Computed values

According to PET-OMat-S (machine-learned potential), Zr2Ta2NbRu (space group C2/m) has a volume per atom of 19.5 Å³ per atom.
At the PET-OMat-S (machine-learned potential) level, Co2IrW (space group Cmcm, #63) ((010) plane strained biaxially by +1.6%) shows a volume per atom of 13.0 Å³ per atom.
At the r2SCAN+D3(BJ) level, Sb2Se2Te (space group R-3m, #166) (+2% [0001] uniaxial strain) shows a volume per atom of 29.2 Å³ per atom. When unstrained Sb2Se2Te (R3m) is measured, the volume is 28.79 Å³/atom (diffraction).
At the DFT-HSE06 level, BaNbO6PbTi (space group I4/mmm, #139) (under 4.5 GPa pressure) shows a calculated Eg of 0.00 eV.
At the DFT-HSE06 level, Ag2Ga2S5Zn (space group Cm, #8) (at the lattice parameters of Ag2ZnIn2S5) shows a calculated Eg of 1.36 eV.
At the DFT-PBEsol level, Cs2I6RbTl3 (space group C2/m, #12) ((001) plane strained biaxially by -2.4%) shows a strain energy of 2.076 meV per atom and a ⟨σ∥⟩ (tension positive) of -0.295 GPa.
According to LDA (VWN), Os4Pd5 (space group I4/mmm, #139) has a density of electronic states g(E) within roughly 0.2 eV on either side of the Fermi level of 1.104 states/eV per atom.
According to PET-OMAD-S (machine-learned potential), Ca2Ir2Pb (space group Immm, #71) has a VRH shear modulus G of 35.05 GPa, a Young's modulus E in the Hill approximation of 91.89 GPa, a νH of 0.311, a longitudinal sound speed in the polycrystalline material of 3.579 km/s, a transverse wave speed cT in a polycrystalline solid of 1.875 km/s and a θD^el of 221.6 K.
According to r2SCAN+D3(BJ), Xe (space group P63/mmc, #194) has an electron effective mass of 0.40 mₑ.
At the HISS level, N-Nb2O5 (space group C2/m) (-1% biaxial strain in the (001) plane) shows a calculated Eg of 3.94 eV. When Nb2O5 (phase not stated) is measured, the band gap is 3.4 eV (n-type).
According to optB88-vdW, FeMnPt4Ni4 (space group P4mm) (remark: not the ground state) has a magnetization M of 1.03 Bohr magnetons per atom.
According to HSEsol, La2NiSb (space group Pnma, #62) (+1% [001] uniaxial strain) has a calculated Eg of 0.00 eV.
According to OFR2, CoTa (space group P4/mmm, #123) has a density of electronic states g(E) within roughly 0.2 eV on either side of the Fermi level of 0.993 states/eV per atom and a Fermi-surface average of vF of 4.354 10⁵ m/s.
At the B3LYP level, HgNa4P2 (space group R-3m, #166) shows a calculated minimum vertical band gap of 2.242 eV.
According to DFT-r2SCAN, NiO3Ti (space group R32, #155) ((0001) plane strained biaxially by -3%) (remark: not the ground state) has a largest single-site spin moment (m_max) of 1.612 μB, a strain energy of 20.59 meV per atom and a ⟨σ∥⟩ (tension positive) of -10.88 GPa. Experiment gives unstrained NiO3Ti (R-3) an ordered moment of 2.3 μB (for Ni, neutron diffraction).
At the DFT-HSE06 level, Ag2GaS4Sc (space group C2, #5) (C2 configuration) shows a calculated Eg of 2.69 eV.
At the PET-OMat-S (machine-learned potential) level, FeIrTa2V4 (space group Pm, #6) shows a volume per atom of 14.5 Å³ per atom.
At the DFT-HSE06 level, HfO2 (space group Pa-3, #205) shows a photon energy at which the absorption coefficient reaches 10 μm⁻¹ of 6.494 eV, a reflectivity at 589 nm of 12.80 %, a refractive index at 589 nm of 2.114, an extinction coefficient at 589 nm of 0.000, a refractive index at 193 nm of 3.098 and an extinction coefficient at 193 nm of 0.066. Measurements on HfO2 (phase not stated) find a refractive index of 1.95 (infrared).
At the SevenNet-0 (machine-learned potential) level, Nb8TaZr3 (space group R3m, #160) shows an elastic constant C44 of 23.22 GPa, a νH of 0.416, a longitudinal sound speed in the polycrystalline material of 4.448 km/s, a transverse wave speed cT in a polycrystalline solid of 1.689 km/s and a θD^el of 210.2 K.
At the HLE17 level, CsBrF2 (space group R-3m) (on the lattice of CsClF2) shows a calculated Eg of 3.86 eV.
According to TM, FeHf2N (space group P63/mmc, #194) has a formation energy per atom of -0.85 eV atom⁻¹.
According to DFT-r2SCAN, Mn4FeRu3Ni4Sn4 (space group P-43m) has a formation energy per atom of -0.19 eV atom⁻¹.
According to LAK, V2SiP2S2 (space group P-6m2) has a formation energy per atom of -0.33 eV atom⁻¹.
At the B1WC level, CdGaLiSe4Zn (space group I-4, #82) shows a calculated minimum vertical band gap of 2.400 eV.
At the PET-OMat-S (machine-learned potential) level, Cr4Zn2CAs (space group P-3m1) shows a bulk modulus B0 of 178 GPa.
At the DFT (LDA) level, O6PbSr2Zr (space group Pmna, #53) (remark: doubtful: it includes the strain energy of another functional's geometry) shows a formation energy per atom of -2.84 eV atom⁻¹.
At the DFT-HSE06 level, InLaAu2Zn2 (space group C2/m) shows a θD^el of 202.7 K.
According to PET-MAD-S 1.6 (machine-learned potential), AlAs4Ga4N (space group R3m, #160) has a volume per atom of 20.2 Å³ per atom.
According to DFT-r2SCAN, scheelite-type O4VY (space group I41/a, #88) (under 6 GPa pressure) has a volume per atom of 11.4 Å³ per atom. Experimentally, O4VY (I41/amd) at ambient pressure has a volume of 13.28 Å³/atom (diffraction).
According to PET-MAD-S 1.6 (machine-learned potential), C2PbSeTi4 (space group P-6m2, #187) has a volume per atom of 14.6 Å³ per atom.
According to PET-OMAD-S (machine-learned potential), Ag2HgSiSeTe3 (space group P1) has a formation energy per atom of -0.03 eV atom⁻¹.
According to DFT-PBEsol, Cu3LuO12V4 (space group Im-3, #204) (remark: doubtful) has a VRH shear modulus G of 116.2 GPa, a Young's modulus E in the Hill approximation of 301.3 GPa, an elastic constant C11 of 443.8 GPa, an elastic constant C12 of 147.6 GPa, an elastic constant C44 of 98.79 GPa and a νH of 0.296.